Simulation summary

(3 1 1) C15 CuBe₂ surface by DFT (r2SCAN) → surface energy 2.43 J/m2
tetragonal Zr₂Si [I4/mcm] by DFT (PBEsol) → volume 18.9 Å³/atom [experiment: volume = 19.39 Å³/atom (diffraction)]
monoclinic LuBO₃ [C2/c] by hybrid DFT (HSE06) → computed band gap 7.41 eV
CaPdSi3 [I4mm] by DFT (PBEsol) → formation energy -0.60 eV/atom
BeGaAsTe [P3m1] by DFT (r2SCAN) → electronic permittivity by r2SCAN 8.92
Al3BS6 [Pc] by DFT (r2SCAN) → computed band gap 2.95 eV
FeGaF5 [C2/m] by r2SCAN+U, with HSE06's ε∞ → static dielectric constant 8.1
Cs2NaSbCl6 double perovskite [Fm-3m] by DFT (r2SCAN) → quadrupole coupling of ¹²¹Sb 0.00 mm/s
(011̄8) trigonal ZnGa₂ON₂ surface [P3m1] by DFT (r2SCAN) (remark: may be polar) → surface energy 1.79 J/m2
rhombohedral V₂CO [R3̄m] by DFT (r2SCAN) → bulk modulus 246 GPa
Si2(CN2)N2 [Aea2] by PBE0 → computed band gap 6.53 eV
hexagonal MnPd₇ [P6̄m2] by DFT (r2SCAN) → magnetic moment 0.81 μB/atom
AlZr2S4 [Fd-3m] by DFT (r2SCAN) → least plasma energy over polarisations 3.13 eV, ratio of the second-greatest to the greatest of the three principal plasma energies 1, share of sunlight that a flat surface absorbs 55 %, transmittance of daylight through a film 10 nm thick 79 %, plasmonic quality −ε1/ε2 at 633 nm 0.00, reflectance at 633 nm 16 %
hexagonal YMgSi [P6₃/mmc] by DFT (r2SCAN) → magnetic moment 0.00 μB/atom
cubic AgS [F4̄3m] by DFT (r2SCAN) → volume 22.6 Å³/atom
tetragonal Tl₈SeSBr₄ [I4̄] by a fit to the RPA's screening (on r2SCAN's bands) → inverse range of the screening 1.13 Å⁻¹